r2SCAN, from the Fermi surface run on platinum telluride Pt3Te2 (R32, #155) finished: ⟨ω_p⟩ = 3.72 eV
r2SCAN, from the Fermi surface run on platinum rhodium germanide Pt2RhGe (I4/mcm, #140) finished: ⟨ω_p⟩ = 3.25 eV
r2SCAN+rVV10, from the Fermi surface run on Nb-Ga-Sn compound Nb6GaSn (Pm-3, #200) finished: ⟨ω_p⟩ = 3.74 eV
r2SCAN+rVV10, from the Fermi surface run on C14 HfAl2 finished: ⟨ω_p⟩ = 2.24 eV
r2SCAN, from the Fermi surface run on potassium barium bismuth oxide KBaBi2O6 (I-42m, #121) finished: ⟨ω_p⟩ = 3.84 eV
r2SCAN, from the Fermi surface run on A15 V3Co finished: ⟨ω_p⟩ = 3.56 eV
r2SCAN, from the Fermi surface run on titanium nickel silicide Ti2Ni3Si (P63/mmc, #194) finished: ⟨ω_p⟩ = 3.25 eV
r2SCAN+rVV10, from the Fermi surface run on Ca-Ga-Sn compound Ca4GaSn3 (Pmm2, #25) finished: ⟨ω_p⟩ = 2.40 eV
r2SCAN+rVV10, from the Fermi surface run on lead indium telluride Pb4InTe5 (I4/mmm, #139) finished: ⟨ω_p⟩ = 2.13 eV
r2SCAN, from the Fermi surface run on Tm2Ni2Sn (P4/mbm) finished: ⟨ω_p⟩ = 4.24 eV
r2SCAN, from the Fermi surface run on scandium zirconium nitride ScZr4N4 (I4/m, #87) finished: ⟨ω_p⟩ = 4.11 eV
r2SCAN, from the Fermi surface run on potassium iridium oxide KIr2O6 (P-31m, #162) finished: ⟨ω_p⟩ = 1.02 eV
r2SCAN, from the Fermi surface run on Cu-Al compound CuAl (Pm-3m, #221) finished: ⟨ω_p⟩ = 7.30 eV
r2SCAN+rVV10, from the Fermi surface run on Th4Si3S (I4/mmm, #139) finished: ⟨ω_p⟩ = 3.35 eV
r2SCAN, from the Fermi surface run on Mn-Fe-Co compound Mn3FeCo4 (P4/mmm, #123) finished: ⟨ω_p⟩ = 4.02 eV
r2SCAN, from the Fermi surface run on scandium aluminum boride Sc2AlB2 (Cmmm, #65) finished: ⟨ω_p⟩ = 3.91 eV
r2SCAN+rVV10, from the Fermi surface run on Hf2CSe (P63/mmc) finished: ⟨ω_p⟩ = 3.25 eV
r2SCAN, from the Fermi surface run on potassium rhodium antimonide KRh4Sb12 (Im-3, #204) finished: ⟨ω_p⟩ = 1.64 eV
r2SCAN, from the Fermi surface run on TiNiSi-type HoPdAl finished: ⟨ω_p⟩ = 3.64 eV
r2SCAN, from the Fermi surface run on BaSrZrNbO6 (P4mm, #99) finished: ⟨ω_p⟩ = 2.65 eV
r2SCAN, from the Fermi surface run on hafnium titanium carbide HfTiC2 (R-3m, #166) finished: ⟨ω_p⟩ = 3.79 eV
r2SCAN, from the Fermi surface run on Ti4CO5 (C2/m, #12) finished: ⟨ω_p⟩ = 2.46 eV
r2SCAN, from the Fermi surface run on Au-Zn-In compound Au5ZnIn (Cmcm, #63) finished: ⟨ω_p⟩ = 6.86 eV
r2SCAN, from the Fermi surface run on Li2PdGe (F-43m) finished: ⟨ω_p⟩ = 7.47 eV
r2SCAN, from the Fermi surface run on tungsten boride WB4 (P63/mmc, #194) finished: ⟨ω_p⟩ = 3.33 eV
r2SCAN, from the Fermi surface run on C49 HfSi2 (Cmcm, #63) finished: ⟨ω_p⟩ = 3.92 eV; vs experiment: plasma energy 1.5 eV (Drude parameters from optical data collated by Nava et al.)
r2SCAN, from the Fermi surface run on δ-TaN finished: ⟨ω_p⟩ = 10.89 eV
r2SCAN, from the Fermi surface run on hR24-WB3 finished: ⟨ω_p⟩ = 3.21 eV
r2SCAN, from the Fermi surface run on molybdenum boride Mo3B2 (P4/mbm, #127) finished: ⟨ω_p⟩ = 5.69 eV
r2SCAN, from the Fermi surface run on platinum germanide Pt2Ge3 (Pnma, #62) finished: ⟨ω_p⟩ = 3.84 eV
r2SCAN, from the Fermi surface run on lutetium carbide Lu2C (R-3m, #166) finished: ⟨ω_p⟩ = 2.54 eV
r2SCAN, from the Fermi surface run on A15 V3Ge (Pm-3n) finished: ⟨ω_p⟩ = 3.52 eV